Q: What does r2SCAN give for SnGeSi4 (Imm2, #44) (remark: doubtful: it includes the strain energy of another functional's geometry)?
A: The energy of formation is 0.10 eV per atom.

Task: estimate the PBE result for TbNi4Ga (P6/mmm, #191).
Answer: energy of formation -0.45 eV per atom

Task: estimate the PBE+U result for Zn2MnFe3O8 (C2/m).
Answer: energy of formation -1.80 eV per atom

Q: What does PBE+D3(BJ) give for Zn6As3BrCl2 (P31m, #157)?
A: The energy of formation is -0.36 eV per atom.

Q: What does PET-OMat-S (machine-learned potential) give for Pt2Pd2Si3Ge (Pm, #6)?
A: The energy of formation is -0.56 eV per atom.

Q: What does r2SCAN give for Na2SnBr3I3 (Fmm2, #42) (remark: doubtful: it includes the strain energy of another functional's geometry)?
A: The energy of formation is -1.11 eV per atom.

Task: estimate the r2SCAN result for Mg4N (Pm-3m, #221) (remark: doubtful: it includes the strain energy of another functional's geometry).
Answer: energy of formation -0.26 eV per atom

Task: estimate the PBE+U result for Li6Mn5O10 (P1, #1).
Answer: energy of formation -2.10 eV per atom

Task: estimate the PBEsol result for Ca2Mg4SbBi3 (Cm) (remark: doubtful: it includes the strain energy of another functional's geometry).
Answer: energy of formation -0.60 eV per atom

Q: What does r2SCAN give for layered LiCoO2 (R-3m, #166) (remark: doubtful: it includes the strain energy of another functional's geometry)?
A: The energy of formation is -1.79 eV per atom.
In the lab, LiCoO2 (R-3m) shows a formation enthalpy of -679.6 kJ/mol (powder, 300 K).

Q: What does PET-MAD-S 1.6+D3(BJ) (machine-learned potential) give for In3Al4P5As2 (Cm, #8)?
A: The energy of formation is -0.53 eV per atom.

Task: estimate the PBE+D3 result for InGa3TeSe3 (P3m1) (remark: doubtful: it includes the strain energy of another functional's geometry).
Answer: energy of formation -0.49 eV per atom

Q: What does MACE-MPA-0 (machine-learned potential) give for MgAg4Cd2Sn (R-3m, #166)?
A: The energy of formation is -0.08 eV per atom.

Task: estimate the r2SCAN result for HfZrS4 (P-4m2, #115).
Answer: energy of formation -1.56 eV per atom

Q: What does PW91 give for Pb6S5Se (P-6m2, #187)?
A: The energy of formation is -0.61 eV per atom.

Task: estimate the PET-OMAD-S (machine-learned potential) result for MoSiC2 (P3m1).
Answer: energy of formation 0.21 eV per atom

Task: estimate the PBE result for MnCd3O4 (P4/mmm, #123).
Answer: energy of formation -1.05 eV per atom

Task: estimate the PBEsol result for SnSi3CGe3 (Cm).
Answer: energy of formation 0.17 eV per atom

Task: estimate the PBE result for NbSiC2 (P3m1, #156).
Answer: energy of formation 0.00 eV per atom

Task: estimate the r2SCAN result for LiCaGa (P-6m2, #187).
Answer: energy of formation -0.29 eV per atom

Task: estimate the LAK result for Sc3Al2InN6 (P-1) (P-1 order with 43% unlike pairs) (remark: doubtful: it includes the strain energy of another functional's geometry).
Answer: energy of formation -1.36 eV per atom

Task: estimate the PBE+D3(BJ) result for WSe3 (P4/nmm, #129).
Answer: energy of formation 0.28 eV per atom

Task: estimate the MACE-MPA-0 (machine-learned potential) result for In2ZnO4 (R3m, #160).
Answer: energy of formation -1.62 eV per atom

Task: estimate the r2SCAN+D4+SOC result for Zn2BiBr (R3m).
Answer: energy of formation -0.20 eV per atom

Q: What does SevenNet-l3i5 (machine-learned potential) give for Fe3SSe2 (P-3m1, #164)?
A: The energy of formation is -0.14 eV per atom.

Q: What does RPBE give for Ba3HfTi2O9 (P4mm, #99) (remark: doubtful: it includes the strain energy of another functional's geometry)?
A: The energy of formation is -3.21 eV per atom.

Q: What does PBEsol give for Sc2B2SbP3 (Fmm2, #42)?
A: The energy of formation is -0.19 eV per atom.

Q: What does MACE-MPA-0+D3(BJ) (machine-learned potential) give for Mg3CdZn2Te6 (P3m1, #156)?
A: The energy of formation is -0.58 eV per atom.

Q: What does PBE give for Pb2SeTe (R-3m, #166)?
A: The energy of formation is -0.49 eV per atom.

Q: What does PBEsol give for Sn4C3Ge (Amm2, #38)?
A: The energy of formation is 0.80 eV per atom.

Q: What does WC give for ScPbSbBr2 (P-6m2, #187) (remark: doubtful: it includes the strain energy of another functional's geometry)?
A: The energy of formation is -0.41 eV per atom.

Task: estimate the SCAN result for V2HfCN2 (I4/mmm, #139) (remark: doubtful: it includes the strain energy of another functional's geometry).
Answer: energy of formation -1.05 eV per atom